Simulation summary

- BaYBi (I4/mmm, #139): r²SCAN+rVV10 magnetic moment 0.34 μ_B/atom
- AgZnGa (I4mm, #107): DFT-r2SCAN silver 4d occupation number per atom 9.8, Ag 4d-band center vs. E$_F$ (occupied states) -5.58 eV, zinc 3d occupation number per atom 10, Zn 3d-band center vs. E$_F$ (occupied states) -7.84 eV, gallium 4s occupation number per atom 1.5, Ga 4s-band center vs. E$_F$ (occupied states) -6.27 eV
- Eu$_3$Rh$_4$Al$_{12}$ (P6$_3$/mmc, #194): DFT-r2SCAN absorptive part of the interband relative permittivity at 3 eV 19, absorptive part of the interband relative permittivity at 5 eV 9.5
- NbRu$_2$Pt (P4/mmm, #123): DFT-r2SCAN 400–700 nm absorption cross section per volume of a sphere in water in the small-particle limit 6.6 μm²/μm³, 700–1350 nm absorption cross section per volume of a sphere in water in the small-particle limit 3.3 μm²/μm³
- Sc$_{12}$TiIn$_3$ (P4/mmm, #123): DFT-r2SCAN plasma frequency 1.79 eV, root mean square (RMS) electron velocity on the Fermi surface 2.12 ×10⁵ m/s, electrical resistivity times electron MFP 36.4 ×10⁻¹⁶ Ω m², lowest plasma frequency ω$_p$ 1.54 eV, ω$_p$,max 1.91 eV, ρλ product along the best axis 31.2 ×10⁻¹⁶ Ω m²
- LiMgBrCl$_2$ (P2$_1$/m, #11): r²SCAN+rVV10 effective mass of holes in the a direction 1.6 m_0, hole effective mass along [010] 2.5 m_0, out-of-plane hole effective mass (⊥ ab) 15 m_0
- PbCd$_2$F$_8$ (I$\bar{4}$2m, #121): r²SCAN with spin–orbit coupling hole-band spin splitting 13 meV, spin splitting of the conduction band 0.00 meV
- V$_4$AuSnC$_2$ (P$\bar{6}$m2, #187): DFT-r2SCAN plasma frequency 2.52 eV, root mean square (RMS) electron velocity on the Fermi surface 2.28 ×10⁵ m/s, electrical resistivity times electron MFP 19.4 ×10⁻¹⁶ Ω m², lowest plasma frequency ω$_p$ 1.72 eV, ω$_p$,max 2.83 eV, ρλ product along the best axis 15.4 ×10⁻¹⁶ Ω m²
- LiBaAgS$_2$ (Cmme, #67): r²SCAN shifted to the HSE06 gap refractive index at 589 nm for light polarized along a 2.54, refractive index n$_b$ at 589 nm 2.53, refractive index at 589 nm for light polarized along c 2.48
- Cs$_3$PtO$_4$ (I4/mmm, #139): DFT-r2SCAN effective mass of electrons in the (001) plane 4.0 m_0, electron effective mass along the c axis 20 m_0
- Rb2PtSeS (Imm2): r²SCAN+rVV10 shifted to the HSE06 gap computed absorption onset energy minus bandgap 0.70 eV, absorption threshold for vertical transitions at α = 10 μm⁻¹ 3.32 eV, direct-transition absorption coefficient α(589 nm) 0.00 per μm, ideal solar cell efficiency η (thickness L = 0.5 μm, direct absorption) 3.7 %
- Ti$_3$Au$_4$Al$_2$ (P$\bar{3}$m1, #164): DFT-r2SCAN Fermi-level density of states 0.43 per eV per atom
- Ba$_4$Sr$_9$Ca$_2$ (P$\bar{1}$, #2): DFT-r2SCAN nearest-neighbour Sr–Ca distance 4.00 angstrom, nearest-neighbour Ba–Ca distance 4.09 angstrom, nearest-neighbour Sr–Sr distance 4.09 angstrom, nearest-neighbour Ba–Sr distance 4.12 angstrom, nearest-neighbour Ba–Ba distance 4.20 angstrom
- Pt$_9$Ga$_3$B$_4$ (P$\bar{6}$2c, #190): DFT-r2SCAN DOS at E$_F$ with SOC 0.29 per eV per atom
- CrTiV$_2$O$_6$ (R3, #146): r²SCAN+U computed smallest direct gap 0.77 eV
- V$_{12}$Rh$_3$Ir (Pmmm, #47): DFT-r2SCAN hyperbolic window width 0.00 eV, average interband dielectric loss factor ε″ over the 800–2500 nm band 69
- BaB4O7 (Pmn21): DFT-r2SCAN EFG V$_{zz}$ (Ba) -6.21 ×10²¹ V/m², EFG asymmetry parameter η at the Ba site 0.47, unsigned quadrupole coupling constant (QCC) of Ba 35.4 MHz, maximum barium nuclear quadrupole resonance (NQR) frequency 18.4 MHz
- Re$_2$O$_7$ (P2$_1$2$_1$2$_1$, #19): r²SCAN+rVV10 mean atomic volume 13.8 Å3/atom; vs observed: volume 14.38 Å³/atom (diffraction)
- C6H12CoN8O8 (P-1): r²SCAN+rVV10 electron DOS effective mass 12 m_0, effective conduction band density of states (300 K) 1e+21 cm⁻³, gap to the next-higher conduction band in the same spin channel 0.43 eV, density-of-states mass m$_d$* for holes 19 m_0, valence-band effective DOS at 300 K 2e+21 cm⁻³, valence-band separation E$_{v1}$ − E$_{v2}$ within the VBM spin channel 0.10 eV
- FeCrV4O12 (C2): r²SCAN+U nearest-neighbour V–O distance 1.67 angstrom, nearest-neighbour Cr–O distance 1.94 angstrom, nearest-neighbour Fe–O distance 2.00 angstrom
- C3H5N2O4PZn (P21/c): r²SCAN+rVV10 electron effective mass m* 3.40 m_0
- CuIrAsO$_6$ (P$\bar{3}$1c, #163): DFT-HSE06 computed bandgap energy 0.41 eV
- Sr$_2$CaTe$_3$ (Immm, #71): r²SCAN+rVV10 elastic constant C$_{44}$ 17.3 GPa, elastic constant C$_{55}$ 39.4 GPa, elastic constant C$_{66}$ 17.3 GPa
- Y$_6$RuIr$_5$ (Immm, #71): DFT-r2SCAN wavelength of the reflectance dip 440 nm, dip reflectance 31 %